Computed values

DFT (PBEsol) run on O12Pb4SnTiZr2 in I4mm finished: density = 8.288 g/cm³, mean distance to the nearest neighbour = 2.088 Å, lattice constant a = 5.732 Å, lattice constant c = 16.70 Å, mean distance from Ti to its nearest neighbour = 1.792 Å, mean distance from Sn to its nearest neighbour = 1.968 Å
DFT (PBE) run on NbTa3 in Fm-3m finished: density = 14.47 g/cm³, mean distance to the nearest neighbour = 2.872 Å, lattice constant a = 6.632 Å, mean distance from Nb to its 8 nearest neighbours = 2.872 Å, mean distance from Ta to its 8 nearest neighbours = 2.872 Å
DFT (PBEsol) run on BaZnOS in Cmcm finished: density = 5.518 g/cm³, mean distance to the nearest neighbour = 2.269 Å, lattice constant a = 3.912 Å, lattice constant b = 12.76 Å, lattice constant c = 6.049 Å, mean distance from Ba to its 4 nearest neighbours = 2.821 Å [experimental value: a = 3.962, b = 12.854, c = 6.117 Å (240 K, diffraction, on the paper's own axes)]
DFT (PBE) run on O6SnSr2Ti in Fm-3m finished: density = 5.566 g/cm³, mean distance to the nearest neighbour = 2.151 Å, lattice constant a = 8.054 Å, mean distance from Sr to its 3 nearest neighbours = 2.848 Å
DFT (r2SCAN) run on Al3As2GaSb2 in Pm finished: density = 4.347 g/cm³, mean distance to the nearest neighbour = 2.517 Å, lattice constant a = 6.878 Å, lattice constant b = 4.180 Å, lattice constant c = 7.229 Å, β of the conventional cell = 90.03 °
DFT (PBEsol) run on Li2TiO3 (lithium metatitanate) in C2/c finished: density = 3.560 g/cm³, mean distance to the nearest neighbour = 1.981 Å, lattice constant a = 5.136 Å, lattice constant b = 8.558 Å, lattice constant c = 5.020 Å, β of the conventional cell = 111.9 ° [experimental value: Li2TiO3 (β, C2/c): density = 3.413 g/cm³ (ceramic, biphasic sample, nominal 20 mol% Li2TiO3 in Li4SiO4, XRD Rietveld refinement)]
DFT (PBE) run on rhombohedral LaGaO3 in R-3c finished: density = 6.996 g/cm³, mean distance to the nearest neighbour = 2.087 Å, lattice constant a = 5.599 Å, lattice constant c = 13.46 Å, mean distance from Ga to its 6 nearest neighbours = 2.005 Å [experimental value: a = 5.543, c = 13.433 Å (diffraction); LaGaO3 (perovskite, Pnma): density = 7.208 g/cm³ (from unit-cell volume)]
DFT (PBEsol) run on B3CoFe2Mo3 in Amm2 finished: density = 8.938 g/cm³, mean distance to the nearest neighbour = 2.211 Å, lattice constant a = 3.120 Å, lattice constant b = 10.09 Å, lattice constant c = 5.796 Å, mean distance from Fe to its 12 nearest neighbours = 2.429 Å
DFT (r2SCAN) run on Hg2PbSeTe2 in Cm finished: density = 7.703 g/cm³, mean distance to the nearest neighbour = 2.778 Å, lattice constant a = 16.90 Å, lattice constant b = 4.529 Å, lattice constant c = 11.04 Å, β of the conventional cell = 106.0 °
DFT (PBE) run on AlAs3B4Sb2 in Imm2 finished: density = 5.101 g/cm³, mean distance to the nearest neighbour = 2.182 Å, lattice constant a = 3.659 Å, lattice constant b = 18.40 Å, lattice constant c = 5.208 Å, mean distance from Sb to its 3 nearest neighbours = 2.275 Å
DFT (PBEsol) run on Cs5H2KTe2 in I4/mmm finished: density = 4.291 g/cm³, mean distance to the nearest neighbour = 3.042 Å, lattice constant a = 8.149 Å, lattice constant c = 11.20 Å, mean distance from K to its 2 nearest neighbours = 2.621 Å, mean distance from Cs to its 2 nearest neighbours = 2.905 Å
DFT (r2SCAN) run on Cd3HgSeTe3 in Cm finished: density = 6.149 g/cm³, mean distance to the nearest neighbour = 2.759 Å, lattice constant a = 16.91 Å, lattice constant b = 4.569 Å, lattice constant c = 7.897 Å, β of the conventional cell = 117.8 °